compound, symmetry, case, functional, remark, result, lab value
ordered Mg0.25Zn0.75S, "P-43m, no. 215", -, "the study of doping limits (r2SCAN+rVV10, against HSE06's band edges)", -, n-type doping limit below the conduction band minimum 0.20 eV; p-type Fermi-level pinning energy above the valence-band maximum -0.08 eV; lower of the n-type and p-type doping limits -0.08 eV, -
gadolinium telluride (Gd4Te7), "P-4m2, no. 115", -, DFT-r2SCAN, the magnetic order is undecided, magnetic moment 2.55 μB per atom, -
ordered InSb0.5P0.5, "P-4m2, no. 115", -, DFT-r2SCAN, -, formation enthalpy -0.26 eV per atom, -
magnesium zinc tin sulfide (Mg3Zn12SnS16), "I-43m, no. 217", -, DD-r2SCANH with spin-orbit coupling, -, theoretical E_gap 2.34 eV, -
Hf2Rh5In, Pbam, -, DFT-r2SCAN, -, modulus of rigidity (G) 100 GPa; Young's modulus (Y) 259 GPa, -
copper magnesium tin selenide (Cu2MgSnSe4), "I-4, no. 82", -, DD-RSH-CAM with spin-orbit coupling, -, "theoretical smallest vertical gap relative to the band gap Eg, both from DD-RSH-CAM 0.00 eV", -
gadolinium scandium oxide (GdScO3), "P6_3cm, no. 185", -, DFT-r2SCAN, -, formation enthalpy -3.77 eV per atom, -
barium silver sulfide (BaAg2S2), "P-3m1, no. 164", ISPIN = 1, r2SCAN+rVV10, -, formation enthalpy -1.05 eV per atom, -
calcium cerium germanide (CaCeGe2), "Cmcm, no. 63", -, r2SCAN+rVV10, -, mass per unit volume 5.45 g/cm^3; decomposition energy ΔEd (compound minus competing phases) 23 meV atom⁻¹; cohesive energy 4.47 eV per atom; DOS at EF 0.49 per eV per atom, -
MoAl5, P6322, -, DFT-r2SCAN, -, formation enthalpy -0.27 eV per atom, -
orthorhombic LuFeO3, Pnma, -, r2SCAN+U, -, max. atomic moment 3.93 Bohr magnetons; μ_0M_s 0.00 T; magnetic energy difference ΔE = E_other − EFM (lowest-energy other order) -197 meV per magnetic atom, "saturation magnetisation = 0.01189 T (weak ferromagnetism of canted antiferromagnet); LuFeO3 (P63cm): ordered moment = 2.84 μB (for Fe, at 6 K, by neutron diffraction, on a bulk sol-gel sample)"
intermetallic Nb3W, "Fm-3m, no. 225", (210)-oriented surface, r2SCAN+rVV10, -, work function Φ 4.08 eV, -
chalcopyrite CdSiAs2, -, -, DFT-PBEsol, -, mass per unit volume 5.10 g/cm^3; decomposition energy ΔEd (compound minus competing phases) -34 meV atom⁻¹, "density = 5.12 g/cm³ (chalcopyrite, from lattice constants)"
YScO3, Pnma, (112) surface, DFT-r2SCAN, -, E_surf 1.35 J/m^2, -
cesium palladium bromide (Cs3PdBr5), "P4/mbm, no. 127", -, r2SCAN+rVV10, -, volume per atom 38.5 Å3/atom, -
intermetallic PrPt2In6Sn, "I4/mmm, no. 139", -, r2SCAN+rVV10, -, formation enthalpy -0.60 eV per atom, -
Sr7Cu8CoO16, Cm, -, r2SCAN+U, -, mass per unit volume 5.76 g/cm^3; decomposition energy ΔEd (compound minus competing phases) 60 meV atom⁻¹, -
titanium niobium carbide (Ti3Nb2C4), "C2/m, no. 12", "(31-2)-oriented surface, slab: large", RPBE, -, DFT (RPBE) adsorption energy for H* -0.85 eV; DFT (RPBE) adsorption energy for Cl* -2.07 eV; DFT-RPBE ΔΔE_ads(H − Cl) 1.22 eV, -
CaFe2O4-type Y2SrO4, -, (001)-oriented surface, r2SCAN+rVV10, -, E_surf 1.18 J/m^2, -
intermetallic FePd2Pt2, "C2/m, no. 12", -, DFT-r2SCAN, -, volume per atom 14.7 Å3/atom, -
BiInO3, Pna21, -, "r2SCAN, quasi-harmonic to first order", -, mean linear thermal expansion coefficient at 300 K from r2SCAN 9.8 ×10⁻⁶ K⁻¹; average linear thermal expansion coefficient from 300 to 1000 K calculated with r2SCAN 10.4 ×10⁻⁶ K⁻¹; r2SCAN Grüneisen parameter γ at 300 K 1.16; r2SCAN thermal pressure coefficient at 300 K 2.84 MPa/K, -
intermetallic La4Rh3, "I-43d, no. 220", (211)-oriented surface, DFT-r2SCAN, -, E_surf 0.90 J/m^2, -
zinc nickel vanadium oxide (Zn7Ni8VO16), "R-3m, no. 166", -, r2SCAN+U, -, magnetic moment 0.00 μB per atom, -
K4MnO4, P-1, -, r2SCAN+U, -, modulus of rigidity (G) 15 GPa; Young's modulus (Y) 41 GPa, -